Relaxed structures from a DFT study of Re on Zr's site in HfZrO4 (Cmmm)

They can include metastable forms and reference structures, such as a clean host or a free molecule. Learned potentials proposed many of the starting structures, and made any amorphous part.

A periodic cell (Hf12O48ReZr11, charge +2, net moment 1 μB), relaxed in HSE06 with forces of up to 0.12 eV/Å left:
72
Lattice="6.855 -6.8707 0 -6.855 -6.8707 0 0 0 -9.7154" pbc="T T T"
Hf 0.023 -6.87 -9.712
Hf 6.832 -6.87 -9.712
O -4.702 -6.869 -9.583
O -2.153 -6.869 -9.583
O -0.022 -12.412 -8.105
Zr -0.001 -10.306 -8.106
O 3.427 -9.026 -8.106
O -3.428 -8.746 -8.11
O 0.02 -8.201 -8.105
Re -3.428 -6.875 -8.102
Zr 3.428 -6.876 -8.106
O 0.022 -5.542 -8.105
O -3.428 -4.991 -8.109
O 3.427 -4.719 -8.105
Zr 0 -3.436 -8.106
O -0.021 -1.33 -8.105
O -4.7 -6.87 -6.629
O -2.156 -6.87 -6.63
O -1.347 -10.284 -6.493
O 1.345 -10.33 -6.492
Hf 0.025 -6.87 -6.5
O 2.098 -6.872 -6.488
O 4.755 -6.872 -6.488
Hf 6.829 -6.87 -6.5
O -1.346 -3.459 -6.492
O 1.346 -3.413 -6.493
Hf 3.427 -10.285 -6.448
Hf 3.427 -3.471 -6.443
O 0.033 -12.42 -4.878
Zr 0 -10.306 -4.868
O -3.427 -8.958 -4.88
O 3.426 -8.994 -4.876
O -0.034 -8.194 -4.879
Zr -3.43 -6.873 -4.854
Zr 3.426 -6.877 -4.86
O -0.033 -5.549 -4.878
O -3.427 -4.789 -4.877
O 3.426 -4.753 -4.873
Zr 0 -3.436 -4.868
O 0.034 -1.323 -4.879
Hf -3.428 -10.279 -3.246
O -1.338 -10.319 -3.248
O 1.337 -10.294 -3.248
O -4.737 -6.873 -3.247
O -2.119 -6.873 -3.246
Hf -0.001 -6.872 -3.247
O 2.094 -6.874 -3.248
O 4.76 -6.875 -3.248
Hf -3.428 -3.465 -3.246
O -1.338 -3.423 -3.248
O 1.338 -3.448 -3.248
Hf -0.001 -0.001 -3.247
O 0.032 -12.419 -1.619
Zr -0.001 -10.307 -1.628
O -3.429 -8.958 -1.617
O 3.428 -8.994 -1.62
O -0.034 -8.194 -1.617
Zr -3.426 -6.873 -1.629
Zr 3.427 -6.876 -1.634
O -0.033 -5.549 -1.618
O -3.429 -4.789 -1.619
O 3.428 -4.753 -1.623
Zr -0.001 -3.436 -1.628
O 0.033 -1.323 -1.617
Hf 3.427 -3.47 -0.05
O -1.347 -10.285 -0.003
O 1.345 -10.329 -0.004
Hf 3.427 -10.286 -0.046
O 2.099 -6.872 -0.008
O 4.756 -6.872 -0.007
O -1.346 -3.459 -0.004
O 1.346 -3.414 -0.003

A periodic cell (Hf12O48ReZr11, charge +1, net moment 2 μB), relaxed in HSE06 with forces of up to 0.19 eV/Å left:
72
Lattice="6.855 -6.8707 0 -6.855 -6.8707 0 0 0 -9.7154" pbc="T T T"
O -1.341 -10.291 -9.713
Hf -6.851 -6.872 -9.71
Hf 0.015 -6.872 -9.7
O -1.341 -3.453 -9.713
O -4.734 -6.872 -9.649
O -2.155 -6.872 -9.573
O -0.015 -12.411 -8.102
Zr 0.001 -10.307 -8.098
O 3.429 -9.015 -8.1
O -3.426 -8.834 -8.1
O 0.018 -8.203 -8.097
Re -3.427 -6.872 -8.099
Zr 3.429 -6.872 -8.098
O 0.018 -5.541 -8.097
O -3.425 -4.91 -8.1
O 3.429 -4.729 -8.1
Zr 0.002 -3.436 -8.098
O -0.015 -1.333 -8.102
O -4.696 -6.872 -6.627
Hf -3.421 -10.298 -6.469
O -1.335 -10.293 -6.48
O 1.346 -10.324 -6.486
O -2.117 -6.872 -6.55
Hf -0.001 -6.872 -6.487
O 2.097 -6.872 -6.484
O 4.764 -6.872 -6.482
Hf 6.842 -6.872 -6.5
O -1.335 -3.451 -6.48
Hf -3.421 -3.446 -6.468
O 1.345 -3.42 -6.486
O 0.038 -12.421 -4.877
Zr 0.008 -10.307 -4.864
O -3.437 -8.96 -4.864
O 3.43 -8.992 -4.874
O -0.018 -8.198 -4.862
Zr -3.392 -6.872 -4.859
Zr 3.42 -6.872 -4.862
O -0.018 -5.546 -4.862
O -3.437 -4.784 -4.864
O 3.431 -4.753 -4.874
Zr 0.009 -3.437 -4.863
O 0.038 -1.323 -4.878
Hf -3.426 -10.301 -3.244
O -1.334 -10.32 -3.248
O 1.337 -10.296 -3.237
O -4.746 -6.872 -3.243
O -2.106 -6.872 -3.24
Hf 0.002 -6.872 -3.236
O 2.096 -6.872 -3.237
O 4.762 -6.872 -3.247
Hf -3.426 -3.443 -3.243
O -1.334 -3.424 -3.248
O 1.337 -3.448 -3.237
Hf 0.002 -0.002 -3.25
O 0.021 -12.418 -1.621
Zr -0.005 -10.308 -1.622
O -3.415 -8.961 -1.62
O 3.427 -8.992 -1.61
O -0.034 -8.194 -1.607
Zr -3.46 -6.872 -1.625
Zr 3.438 -6.872 -1.623
O -0.034 -5.55 -1.607
O -3.415 -4.784 -1.62
O 3.427 -4.751 -1.61
Zr -0.005 -3.436 -1.623
O 0.02 -1.326 -1.621
Hf -3.431 -10.298 -0.014
O 1.337 -10.322 -0.003
O 2.095 -6.872 -0.001
O 4.76 -6.872 0
Hf -3.43 -3.446 -0.015
O 1.337 -3.423 -0.004

A periodic cell (Hf12O48ReZr11, net moment 3 μB), relaxed in HSE06 with forces of up to 0.11 eV/Å left:
72
Lattice="6.855 -6.8707 0 -6.855 -6.8707 0 0 0 -9.7154" pbc="T T T"
Hf -3.426 -10.283 -9.713
Hf -6.839 -6.872 -9.708
O -4.738 -6.872 -9.668
O -2.114 -6.872 -9.668
Hf -0.013 -6.872 -9.708
Hf -3.426 -3.461 -9.714
O -0.009 -12.41 -8.1
Zr 0.001 -10.307 -8.099
O 3.429 -8.999 -8.1
O -3.426 -8.918 -8.099
O 0.013 -8.205 -8.1
Re -3.426 -6.872 -8.099
Zr 3.429 -6.872 -8.099
O 0.013 -5.539 -8.1
O -3.426 -4.826 -8.1
O 3.429 -4.745 -8.1
Zr 0.002 -3.436 -8.099
O -0.009 -1.334 -8.1
Hf -3.426 -10.283 -6.485
O -1.333 -10.302 -6.48
O 1.336 -10.313 -6.48
Hf -6.838 -6.872 -6.491
O -4.738 -6.872 -6.531
O -2.114 -6.872 -6.531
Hf -0.012 -6.872 -6.491
O 2.091 -6.872 -6.484
O 4.767 -6.872 -6.484
Hf -3.426 -3.461 -6.486
O -1.333 -3.442 -6.48
O 1.336 -3.431 -6.48
O 0.018 -12.416 -4.865
Zr 0.002 -10.308 -4.865
O -3.426 -8.971 -4.857
O 3.429 -8.985 -4.871
O -0.015 -8.199 -4.865
Zr -3.425 -6.873 -4.873
Zr 3.43 -6.872 -4.868
O -0.015 -5.545 -4.865
O -3.426 -4.773 -4.857
O 3.429 -4.759 -4.871
Zr 0.002 -3.437 -4.865
O 0.018 -1.328 -4.865
O -1.332 -10.317 -3.242
O 1.335 -10.298 -3.242
Hf 3.429 -10.301 -3.243
Hf -6.847 -6.872 -3.243
O -4.755 -6.872 -3.241
O -2.096 -6.872 -3.243
Hf -0.004 -6.872 -3.242
O 2.095 -6.872 -3.243
O 4.763 -6.872 -3.242
O -1.332 -3.427 -3.242
O 1.335 -3.446 -3.242
Hf 3.429 -3.443 -3.243
O 0.018 -12.416 -1.619
Zr 0.001 -10.308 -1.619
O -3.425 -8.972 -1.627
O 3.428 -8.985 -1.613
O -0.015 -8.199 -1.619
Zr -3.426 -6.872 -1.611
Zr 3.429 -6.872 -1.616
O -0.015 -5.545 -1.619
O -3.425 -4.772 -1.627
O 3.429 -4.759 -1.613
Zr 0.002 -3.436 -1.62
O 0.018 -1.328 -1.619
O -1.333 -10.302 -0.004
O 1.336 -10.313 -0.004
O 2.092 -6.872 0
O 4.766 -6.872 0
O -1.333 -3.442 -0.004
O 1.336 -3.431 -0.004

A periodic cell (Hf12O48ReZr11, charge -1, net moment 2 μB), relaxed in HSE06:
72
Lattice="6.855 -6.8707 0 -6.855 -6.8707 0 0 0 -9.7154" pbc="T T T"
Hf -3.426 -10.278 -9.711
Hf -6.841 -6.871 -9.711
Hf -0.011 -6.872 -9.71
Hf -3.426 -3.466 -9.712
O -0.035 -12.405 -8.1
Zr 0.002 -10.307 -8.101
O 3.429 -8.999 -8.1
O -3.426 -8.936 -8.099
O 0.037 -8.209 -8.099
Re -3.426 -6.872 -8.098
Zr 3.429 -6.873 -8.101
O 0.037 -5.534 -8.099
O -3.426 -4.808 -8.1
O 3.429 -4.746 -8.1
Zr 0.001 -3.436 -8.1
O -0.034 -1.339 -8.1
Hf -3.426 -10.28 -6.488
O -1.33 -10.296 -6.48
O 1.334 -10.32 -6.479
Hf -6.844 -6.872 -6.489
O -4.806 -6.872 -6.472
O -2.045 -6.872 -6.472
Hf -0.008 -6.872 -6.487
O 2.105 -6.872 -6.482
O 4.753 -6.872 -6.482
Hf -3.426 -3.465 -6.488
O -1.331 -3.448 -6.479
O 1.334 -3.425 -6.479
O -0.012 -12.41 -4.859
Zr 0.002 -10.307 -4.862
O -3.426 -8.978 -4.862
O 3.429 -8.989 -4.866
O 0.014 -8.207 -4.86
Zr -3.425 -6.872 -4.938
Zr 3.429 -6.873 -4.858
O 0.014 -5.537 -4.86
O -3.426 -4.766 -4.862
O 3.43 -4.756 -4.867
Zr 0.001 -3.436 -4.862
O -0.012 -1.334 -4.859
Hf -3.426 -10.306 -3.241
O -1.333 -10.298 -3.241
O 1.336 -10.317 -3.242
Hf -6.816 -6.872 -3.24
O -4.76 -6.872 -3.243
O -2.092 -6.872 -3.242
Hf -0.036 -6.872 -3.243
O 2.097 -6.872 -3.242
O 4.761 -6.872 -3.241
Hf -3.426 -3.439 -3.24
O -1.333 -3.446 -3.242
O 1.336 -3.427 -3.242
O -0.01 -12.408 -1.624
Zr 0.003 -10.307 -1.62
O -3.426 -8.978 -1.622
O 3.429 -8.988 -1.617
O 0.014 -8.205 -1.625
Zr -3.427 -6.872 -1.552
Zr 3.429 -6.872 -1.624
O 0.014 -5.539 -1.625
O -3.426 -4.767 -1.622
O 3.429 -4.756 -1.617
Zr 0.002 -3.437 -1.621
O -0.01 -1.336 -1.624
O -1.331 -10.294 -0.005
O 1.335 -10.319 -0.004
O -4.803 -6.873 -0.011
O -2.049 -6.873 -0.013
O 2.103 -6.872 -0.002
O 4.755 -6.872 -0.002
O -1.331 -3.449 -0.005
O 1.334 -3.425 -0.004

A periodic cell (Hf12O48ReZr11, charge -2, net moment 1 μB), relaxed in HSE06 with forces of up to 0.10 eV/Å left:
72
Lattice="6.855 -6.8707 0 -6.855 -6.8707 0 0 0 -9.7154" pbc="T T T"
Hf -3.424 -10.255 -9.699
Hf -6.784 -6.887 -9.69
O -4.761 -6.88 -9.666
O -2.092 -6.88 -9.666
Hf -0.069 -6.887 -9.688
O -3.428 -4.776 -8.182
O -0.069 -12.411 -8.104
Zr 0.004 -10.32 -8.101
O -3.426 -8.975 -8.086
O 3.428 -9.002 -8.082
O 0.084 -8.228 -8.097
Zr 3.428 -6.89 -8.125
O 0.074 -5.54 -8.104
O 3.428 -4.758 -8.108
Zr 0.004 -3.45 -8.1
O -0.08 -1.357 -8.097
Re -3.428 -6.859 -7.918
O 1.337 -10.375 -6.48
Hf -3.426 -10.285 -6.492
O -1.325 -10.296 -6.477
O -4.958 -6.899 -6.527
O -1.893 -6.897 -6.527
Hf 0.073 -6.884 -6.464
O 2.139 -6.867 -6.482
O 4.719 -6.868 -6.484
Hf 6.784 -6.884 -6.467
Hf -3.426 -3.58 -6.512
O -1.333 -3.505 -6.482
O 1.329 -3.424 -6.474
Zr -3.424 -6.881 -5.164
Zr 0.001 -10.322 -4.86
O -3.424 -8.989 -4.873
O 3.431 -9.007 -4.892
O 3.431 -4.769 -4.855
Zr -0.004 -3.451 -4.861
O -0.046 -12.415 -4.84
O 0.06 -8.225 -4.846
Zr 3.43 -6.898 -4.844
O 0.048 -5.545 -4.84
O -3.424 -4.786 -4.839
O -0.059 -1.355 -4.846
Hf -3.428 -3.435 -3.258
Hf -3.427 -10.297 -3.248
O -1.331 -10.301 -3.242
O 1.333 -10.327 -3.24
Hf -6.794 -6.885 -3.229
O -4.772 -6.885 -3.233
O -2.08 -6.884 -3.233
Hf -0.058 -6.886 -3.227
O 2.094 -6.882 -3.237
O 4.764 -6.881 -3.235
O -1.33 -3.457 -3.238
O 1.333 -3.43 -3.244
O -0.001 -12.418 -1.611
Zr 0.001 -10.318 -1.618
O -3.425 -8.978 -1.626
O 3.429 -8.98 -1.644
O -0.001 -8.218 -1.611
Zr -3.426 -6.858 -1.614
Zr 3.428 -6.858 -1.621
O 0.005 -5.548 -1.61
O -3.425 -4.758 -1.633
O 3.428 -4.75 -1.621
Zr 0.003 -3.448 -1.619
O 0.004 -1.348 -1.612
O -1.33 -10.297 -0.003
O 1.33 -10.319 -0.01
O 2.095 -6.886 -0.011
O 4.763 -6.885 -0.011
Hf -3.424 -3.436 -0.003
O -1.326 -3.449 -0.009
O 1.334 -3.425 -0.003

A periodic cell (Hf12O48ReZr11, charge -3), relaxed in HSE06 with forces of up to 0.11 eV/Å left:
72
Lattice="6.855 -6.8707 0 -6.855 -6.8707 0 0 0 -9.7154" pbc="T T T"
Hf -3.425 -10.26 -9.69
Hf -6.777 -6.885 -9.688
O -4.771 -6.874 -9.685
O -2.082 -6.873 -9.689
Hf -0.076 -6.885 -9.684
O -3.425 -4.765 -8.25
O -0.078 -12.409 -8.106
Zr 0.007 -10.32 -8.104
O -3.429 -8.984 -8.114
O 3.428 -9.005 -8.073
O 0.095 -8.232 -8.101
Zr 3.427 -6.898 -8.125
O 0.086 -5.538 -8.105
O 3.427 -4.763 -8.1
Zr 0.001 -3.451 -8.104
O -0.091 -1.362 -8.103
Re -3.426 -6.83 -7.847
O 1.334 -10.403 -6.481
O -1.321 -10.278 -6.479
Hf -3.427 -10.232 -6.503
O -5.004 -6.915 -6.504
O -1.847 -6.904 -6.518
Hf 0.086 -6.888 -6.456
O 2.149 -6.87 -6.482
O 4.709 -6.87 -6.485
Hf 6.772 -6.889 -6.465
Hf -3.427 -3.678 -6.535
O -1.33 -3.531 -6.484
O 1.324 -3.406 -6.474
Zr -3.423 -6.866 -5.194
Zr 0.002 -10.324 -4.861
O -3.42 -8.994 -4.856
O 3.432 -9.015 -4.907
O 3.431 -4.77 -4.865
Zr -0.008 -3.451 -4.86
O -0.064 -12.413 -4.833
O 0.076 -8.23 -4.835
Zr 3.432 -6.906 -4.847
O 0.062 -5.542 -4.831
O -3.422 -4.784 -4.798
O -0.081 -1.359 -4.836
Hf 3.427 -10.285 -3.265
Hf 3.428 -3.435 -3.256
O -1.33 -10.298 -3.243
O 1.33 -10.327 -3.24
Hf -6.791 -6.886 -3.225
O -4.789 -6.884 -3.213
O -2.062 -6.883 -3.211
Hf -0.058 -6.885 -3.22
O 2.097 -6.881 -3.236
O 4.761 -6.879 -3.234
O -1.328 -3.458 -3.237
O 1.333 -3.426 -3.246
O 3.43 -8.96 -1.653
O -0.013 -12.414 -1.608
Zr 0 -10.318 -1.62
O -3.426 -8.983 -1.626
O 0.008 -8.221 -1.607
Zr -3.426 -6.852 -1.598
Zr 3.429 -6.854 -1.621
O 0.019 -5.543 -1.607
O 3.428 -4.753 -1.626
O -3.427 -4.745 -1.637
Zr 0.006 -3.447 -1.621
O -0.004 -1.349 -1.609
O -1.326 -10.298 -0.005
O 1.322 -10.313 -0.017
Hf 3.431 -10.288 -0.004
O 2.095 -6.885 -0.013
O 4.762 -6.884 -0.013
O -1.318 -3.442 -0.017
O 1.33 -3.427 -0.006

A periodic cell (Hf12O48ReZr11, charge +3), relaxed in DD-RSH-CAM with forces of up to 0.25 eV/Å left:
72
Lattice="6.855 -6.8707 0 -6.855 -6.8707 0 0 0 -9.7154" pbc="T T T"
O -1.341 -10.294 -9.714
Hf 0.077 -6.87 -9.704
Hf 6.777 -6.87 -9.706
O 1.344 -3.423 -9.714
O -4.674 -6.869 -9.466
O -2.178 -6.87 -9.468
O -0.029 -12.421 -8.1
Zr 0.002 -10.306 -8.1
O 3.428 -9.02 -8.1
O -3.426 -8.753 -8.102
O 0.032 -8.193 -8.1
Re -3.427 -6.875 -8.1
Zr 3.426 -6.875 -8.101
O 0.032 -5.549 -8.1
O -3.425 -4.983 -8.101
O 3.429 -4.724 -8.1
Zr 0.001 -3.435 -8.1
O -0.028 -1.322 -8.1
O -4.674 -6.87 -6.736
O -2.178 -6.87 -6.733
O -1.341 -10.294 -6.486
O 1.343 -10.321 -6.485
Hf 0.08 -6.87 -6.494
O 2.114 -6.872 -6.478
O 4.743 -6.872 -6.479
Hf 6.776 -6.87 -6.494
O -1.34 -3.449 -6.485
O 1.344 -3.423 -6.485
Hf 3.429 -10.283 -6.449
Hf 3.429 -3.472 -6.443
O 0.047 -12.429 -4.876
Zr 0.002 -10.306 -4.863
O 3.429 -8.999 -4.864
O -3.425 -8.938 -4.888
O -0.046 -8.184 -4.877
O -0.045 -5.559 -4.876
O -3.425 -4.808 -4.886
O 3.429 -4.748 -4.862
Zr 0.001 -3.436 -4.864
O 0.049 -1.313 -4.877
Zr -3.421 -6.873 -4.83
Zr 3.43 -6.877 -4.842
Hf -3.426 -10.28 -3.24
O -1.334 -10.315 -3.242
O 1.336 -10.298 -3.242
O -4.707 -6.873 -3.242
O -2.143 -6.873 -3.241
Hf 0.01 -6.872 -3.241
O 2.097 -6.874 -3.242
O 4.762 -6.874 -3.242
Hf 6.852 -6.872 -3.241
Hf -3.426 -3.463 -3.241
O -1.333 -3.427 -3.242
O 1.337 -3.444 -3.242
Zr -3.425 -6.872 -1.65
O 0.048 -12.429 -1.608
Zr 0.002 -10.306 -1.62
O 3.43 -8.999 -1.62
O -3.427 -8.938 -1.597
O -0.046 -8.184 -1.607
Zr 3.43 -6.877 -1.641
O -0.045 -5.558 -1.608
O -3.427 -4.807 -1.598
O 3.43 -4.748 -1.622
Zr 0.001 -3.436 -1.62
O 0.049 -1.314 -1.607
O 1.343 -10.32 0.001
Hf 3.429 -10.284 -0.034
O 2.113 -6.872 -0.006
O 4.744 -6.872 -0.005
Hf 3.429 -3.471 -0.04
O -1.34 -3.449 0.001

A periodic cell (Hf12O48ReZr11, charge +2, net moment 1 μB), relaxed in DD-RSH-CAM with forces of up to 0.16 eV/Å left:
72
Lattice="6.855 -6.8707 0 -6.855 -6.8707 0 0 0 -9.7154" pbc="T T T"
Hf 0.024 -6.87 -9.711
Hf 6.831 -6.87 -9.712
O -4.694 -6.869 -9.579
O -2.162 -6.869 -9.58
O -0.025 -12.415 -8.105
Zr -0.001 -10.307 -8.106
O 3.427 -9.034 -8.106
O -3.428 -8.735 -8.11
O 0.023 -8.198 -8.105
Re -3.428 -6.875 -8.102
Zr 3.427 -6.876 -8.106
O 0.024 -5.544 -8.105
O -3.428 -5.001 -8.109
O 3.427 -4.71 -8.105
Zr 0 -3.436 -8.106
O -0.023 -1.327 -8.105
O -4.692 -6.87 -6.634
O -2.164 -6.869 -6.635
O -1.343 -10.285 -6.492
O 1.34 -10.329 -6.492
Hf 0.027 -6.871 -6.5
O 2.103 -6.872 -6.489
O 4.751 -6.872 -6.489
Hf 6.827 -6.871 -6.5
O -1.341 -3.458 -6.492
O 1.342 -3.414 -6.492
Hf 3.427 -10.289 -6.447
Hf 3.427 -3.467 -6.441
O 0.031 -12.423 -4.878
Zr 0 -10.306 -4.867
O -3.427 -8.959 -4.876
O 3.426 -8.998 -4.878
O -0.032 -8.191 -4.879
Zr -3.429 -6.873 -4.854
Zr 3.426 -6.877 -4.861
O -0.031 -5.552 -4.878
O -3.427 -4.787 -4.874
O 3.426 -4.75 -4.875
Zr 0 -3.436 -4.868
O 0.031 -1.32 -4.879
Hf -3.428 -10.281 -3.246
O -1.334 -10.318 -3.248
O 1.332 -10.295 -3.248
O -4.731 -6.873 -3.247
O -2.125 -6.873 -3.246
Hf -0.001 -6.872 -3.247
O 2.1 -6.875 -3.248
O 4.755 -6.875 -3.248
Hf -3.428 -3.462 -3.246
O -1.333 -3.424 -3.248
O 1.333 -3.447 -3.248
Hf -0.001 -0.001 -3.247
O 0.029 -12.422 -1.619
Zr -0.001 -10.307 -1.627
O -3.429 -8.959 -1.62
O 3.428 -8.998 -1.618
O -0.032 -8.191 -1.617
Zr -3.427 -6.873 -1.629
Zr 3.427 -6.876 -1.634
O -0.031 -5.552 -1.619
O -3.428 -4.787 -1.622
O 3.428 -4.75 -1.62
Zr -0.001 -3.436 -1.628
O 0.031 -1.321 -1.617
Hf 3.427 -3.466 -0.052
O -1.343 -10.285 -0.003
O 1.341 -10.329 -0.004
Hf 3.427 -10.29 -0.048
O 2.103 -6.872 -0.007
O 4.751 -6.872 -0.006
O -1.341 -3.458 -0.004
O 1.342 -3.415 -0.004

A periodic cell (Hf12O48ReZr11, charge +1, net moment 2 μB), relaxed in DD-RSH-CAM with forces of up to 0.11 eV/Å left:
72
Lattice="6.855 -6.8707 0 -6.855 -6.8707 0 0 0 -9.7154" pbc="T T T"
O -1.337 -10.291 -9.714
Hf 0.019 -6.872 -9.701
O -1.337 -3.453 -9.714
O -4.729 -6.872 -9.649
O -2.162 -6.872 -9.568
O -0.017 -12.416 -8.102
Zr 0.002 -10.308 -8.101
O 3.429 -9.022 -8.099
O -3.426 -8.836 -8.1
O 0.02 -8.2 -8.098
Re -3.426 -6.872 -8.1
Zr 3.429 -6.872 -8.101
O 0.02 -5.545 -8.098
O -3.426 -4.908 -8.1
O 3.429 -4.722 -8.1
Zr 0.001 -3.437 -8.101
O -0.017 -1.328 -8.102
O -4.689 -6.872 -6.632
Hf -3.421 -10.296 -6.466
O -1.329 -10.294 -6.48
O 1.339 -10.324 -6.486
O -2.123 -6.872 -6.549
Hf -0.002 -6.872 -6.486
O 2.103 -6.872 -6.484
O 4.758 -6.872 -6.484
Hf 6.838 -6.872 -6.498
O -1.329 -3.45 -6.48
Hf -3.421 -3.449 -6.466
O 1.339 -3.42 -6.486
O 0.036 -12.423 -4.876
Zr 0.008 -10.306 -4.862
O -3.436 -8.963 -4.86
O 3.43 -8.994 -4.875
O -0.015 -8.195 -4.861
Zr -3.388 -6.872 -4.863
Zr 3.42 -6.872 -4.862
O -0.015 -5.55 -4.861
O -3.436 -4.782 -4.86
O 3.43 -4.75 -4.875
Zr 0.008 -3.438 -4.862
O 0.036 -1.321 -4.876
Hf -3.426 -10.304 -3.241
O -1.329 -10.319 -3.247
O 1.332 -10.295 -3.237
Hf -6.852 -6.872 -3.248
O -4.738 -6.872 -3.243
O -2.114 -6.872 -3.241
Hf 0.001 -6.872 -3.235
O 2.1 -6.872 -3.237
O 4.758 -6.872 -3.247
Hf -3.426 -3.44 -3.242
O -1.329 -3.425 -3.247
O 1.332 -3.449 -3.237
O 0.019 -12.419 -1.623
Zr -0.005 -10.309 -1.621
O -3.416 -8.962 -1.624
O 3.428 -8.994 -1.609
O -0.033 -8.192 -1.607
Zr -3.463 -6.872 -1.62
Zr 3.438 -6.872 -1.621
O -0.033 -5.552 -1.607
O -3.416 -4.782 -1.624
O 3.428 -4.751 -1.609
Zr -0.005 -3.436 -1.62
O 0.019 -1.325 -1.623
Hf -3.43 -10.296 -0.02
O 1.333 -10.322 -0.004
Hf -6.85 -6.872 0
O 2.099 -6.872 -0.001
O 4.756 -6.872 0.001
Hf -3.43 -3.448 -0.019
O 1.333 -3.422 -0.004

A periodic cell (Hf12O48ReZr11, net moment 3 μB), relaxed in DD-RSH-CAM with forces of up to 0.17 eV/Å left:
72
Lattice="6.855 -6.8707 0 -6.855 -6.8707 0 0 0 -9.7154" pbc="T T T"
Hf -3.426 -10.282 -9.714
Hf -6.838 -6.872 -9.707
O -4.731 -6.872 -9.672
O -2.12 -6.872 -9.672
Hf -0.015 -6.872 -9.707
Hf -3.426 -3.462 -9.714
O -0.009 -12.412 -8.1
Zr 0.001 -10.307 -8.099
O 3.429 -9.003 -8.1
O -3.426 -8.921 -8.1
O 0.012 -8.202 -8.1
Re -3.426 -6.872 -8.099
Zr 3.429 -6.872 -8.099
O 0.012 -5.542 -8.1
O -3.426 -4.823 -8.1
O 3.429 -4.741 -8.1
Zr 0.002 -3.436 -8.099
O -0.009 -1.332 -8.1
Hf -3.426 -10.282 -6.485
O -1.328 -10.301 -6.48
O 1.332 -10.313 -6.48
Hf -6.837 -6.872 -6.492
O -4.731 -6.872 -6.528
O -2.12 -6.872 -6.527
Hf -0.014 -6.872 -6.492
O 2.096 -6.872 -6.484
O 4.762 -6.872 -6.484
Hf -3.426 -3.462 -6.485
O -1.328 -3.443 -6.48
O 1.331 -3.431 -6.48
O 0.017 -12.418 -4.865
Zr 0.002 -10.308 -4.866
O -3.426 -8.973 -4.857
O 3.429 -8.988 -4.87
O -0.014 -8.196 -4.865
Zr -3.425 -6.873 -4.87
Zr 3.43 -6.872 -4.869
O -0.014 -5.548 -4.865
O -3.426 -4.771 -4.857
O 3.429 -4.756 -4.87
Zr 0.002 -3.437 -4.865
O 0.017 -1.326 -4.866
O -1.327 -10.316 -3.242
O 1.33 -10.299 -3.242
Hf 3.429 -10.302 -3.242
Hf -6.848 -6.872 -3.243
O -4.753 -6.872 -3.241
O -2.099 -6.872 -3.243
Hf -0.003 -6.872 -3.242
O 2.101 -6.872 -3.242
O 4.757 -6.872 -3.242
O -1.327 -3.428 -3.242
O 1.33 -3.445 -3.242
Hf 3.429 -3.442 -3.243
O 0.017 -12.419 -1.619
Zr 0.001 -10.308 -1.619
O -3.425 -8.974 -1.627
O 3.428 -8.988 -1.614
O -0.013 -8.196 -1.619
Zr -3.427 -6.872 -1.614
Zr 3.429 -6.872 -1.615
O -0.014 -5.548 -1.619
O -3.425 -4.771 -1.627
O 3.429 -4.756 -1.614
Zr 0.002 -3.436 -1.619
O 0.017 -1.325 -1.619
O -1.328 -10.301 -0.004
O 1.331 -10.314 -0.004
O 2.096 -6.872 0
O 4.762 -6.872 0
O -1.328 -3.443 -0.004
O 1.331 -3.43 -0.004

A periodic cell (Hf12O48ReZr11, charge -1, net moment 2 μB), relaxed in DD-RSH-CAM with forces of up to 0.14 eV/Å left:
72
Lattice="6.855 -6.8707 0 -6.855 -6.8707 0 0 0 -9.7154" pbc="T T T"
Hf -3.426 -10.277 -9.711
Hf -6.833 -6.871 -9.711
Hf -0.018 -6.872 -9.709
Hf -3.426 -3.467 -9.712
O -0.03 -12.407 -8.1
Zr 0.002 -10.307 -8.101
O 3.429 -9 -8.1
O -3.426 -8.944 -8.099
O 0.032 -8.207 -8.099
Re -3.426 -6.872 -8.099
Zr 3.429 -6.873 -8.101
O 0.032 -5.537 -8.099
O -3.426 -4.8 -8.099
O 3.429 -4.744 -8.1
Zr 0.001 -3.436 -8.1
O -0.029 -1.337 -8.1
Hf -3.426 -10.279 -6.489
O -1.325 -10.297 -6.479
O 1.329 -10.319 -6.479
Hf -6.836 -6.872 -6.49
O -4.797 -6.872 -6.455
O -2.055 -6.872 -6.456
Hf -0.016 -6.872 -6.487
O 2.106 -6.872 -6.484
O 4.752 -6.872 -6.483
Hf -3.426 -3.466 -6.489
O -1.326 -3.447 -6.479
O 1.329 -3.426 -6.479
O -0.012 -12.412 -4.859
Zr 0.002 -10.308 -4.862
O -3.426 -8.981 -4.861
O 3.429 -8.991 -4.867
O 0.014 -8.205 -4.859
Zr -3.425 -6.872 -4.926
Zr 3.429 -6.873 -4.861
O 0.014 -5.539 -4.859
O -3.426 -4.763 -4.861
O 3.43 -4.753 -4.867
Zr 0.001 -3.436 -4.862
O -0.011 -1.332 -4.859
O -1.328 -10.298 -3.241
O 1.331 -10.317 -3.242
Hf -6.82 -6.872 -3.239
O -4.762 -6.872 -3.243
O -2.09 -6.873 -3.242
Hf -0.031 -6.872 -3.244
O 2.106 -6.872 -3.242
O 4.753 -6.872 -3.242
Hf -3.426 -3.438 -3.24
O -1.328 -3.446 -3.242
O 1.331 -3.427 -3.242
Hf 3.429 -3.436 -3.241
O -0.01 -12.41 -1.624
Zr 0.003 -10.307 -1.62
O -3.426 -8.981 -1.623
O 3.429 -8.99 -1.617
O 0.014 -8.203 -1.626
Zr -3.427 -6.872 -1.563
Zr 3.429 -6.872 -1.621
O 0.014 -5.541 -1.625
O -3.426 -4.764 -1.623
O 3.429 -4.753 -1.617
Zr 0.002 -3.437 -1.621
O -0.01 -1.334 -1.624
O -1.327 -10.295 -0.005
O 1.33 -10.318 -0.004
O -4.794 -6.873 -0.028
O -2.057 -6.873 -0.029
O 2.105 -6.872 -0.001
O 4.754 -6.872 -0.001
O -1.326 -3.448 -0.005
O 1.329 -3.426 -0.005
